DFT results

CSe2 in Pnma, under 8 GPa by B1WC -> calculated minimum direct energy gap 1.649 eV
MoS2 in P-6m2 by HLE16 -> calculated minimum direct energy gap 1.545 eV
MgZn3C4N8 in R-3m by HSE06 -> calculated minimum direct energy gap 3.905 eV, G_Hill 33.47 GPa, aggregate Young's modulus Y (VRH) 91.51 GPa, C11 149.8 GPa, C12 64.46 GPa, C13 74.15 GPa
Ti2SnSe6 in C2/m by HSE06 -> calculated minimum direct energy gap 0.841 eV
COTe in R3m, +2% uniaxial strain along [11-20] by HSE06+D3 -> calculated minimum direct energy gap 4.154 eV, strain energy per atom 0.062 meV atom⁻¹, axial stress under uniaxial loading (tensile positive) 0.097 GPa
Pb5Mg2Se2Te5 in R3m, +1.5% (0001) biaxial strain, out-of-plane dimension fixed by HSE06 -> calculated minimum direct energy gap 1.025 eV, strain energy per atom 4.290 meV atom⁻¹, mean in-plane stress σ_∥ (positive = tensile) 1.474 GPa
alpha-SnSe by rev-vdW-DF2 -> calculated minimum direct energy gap 0.691 eV [expt.: smallest direct gap 1.06 eV (orthorhombic layered, single crystal, 300 K, spectroscopic ellipsometry)]
Pb4Nb2O9 in P63/m by PBEsol -> calculated minimum direct energy gap 2.683 eV
Pb6MoW3O18 in R3, keeping the Ba6MoW3O18 lattice by HSE06 -> calculated minimum direct energy gap 3.739 eV
Ag2CdGeS3Se in Cm by BLYP -> calculated minimum direct energy gap 0.440 eV
ordered Al0.75Ga0.25O in C2, biaxially strained by +1% in the (001) plane by r2SCAN -> calculated minimum direct energy gap 2.990 eV
Cd4Mn6TeS3Se6 in Pm, AFM stacking of FM (010) layers by r2SCAN -> calculated minimum direct energy gap 1.097 eV
α-Si3N4 by HSE06 -> calculated minimum direct energy gap 6.234 eV [expt.: optical gap 5.6 eV (powder, diffuse reflectance edge)]
Cd4SnSiO8 in P2/m by DD-RSH-CAM -> calculated minimum direct energy gap 3.080 eV
tetragonal PbTiO3, [110], [001] shear strain component = +2.25% by r²SCAN+SOC -> calculated minimum direct energy gap 3.153 eV
C6H16ClIN2Zn in C2/c, under 1 GPa by LDA+U -> calculated minimum direct energy gap 4.617 eV
C16H6S6 in C2/c, under 0.5 GPa by DD-r²SCANH -> calculated minimum direct energy gap 2.850 eV
C10H9N3 in P-1 by rVV10 -> calculated minimum direct energy gap 2.493 eV
PbHfS3 in R3m by sX-LDA -> calculated minimum direct energy gap 2.017 eV
Mg2TaN3 in C2/c, +1.5% [010] uniaxial strain by HSE06 -> calculated minimum direct energy gap 3.458 eV, orientationally averaged effective hole mass (harmonic average) 0.590 m0, strain energy per atom 1.000 meV atom⁻¹, axial stress under uniaxial loading (tensile positive) 1.851 GPa
GaSc2N3 in Amm2 by HSE06 -> calculated minimum direct energy gap 2.202 eV
InF3 in R-3c, on the lattice of IrF3 by mBJ -> calculated minimum direct energy gap 7.880 eV
Pb4CdS2Se3 in R3m by HLE16 -> calculated minimum direct energy gap 1.516 eV
BaLaS2H in P4/nmm, on the lattice of BaLaS2F by PBEsol+D3(BJ) (remark: doubtful: the gap is so narrow that the bands may be crossed or inverted) -> calculated minimum direct energy gap 0.261 eV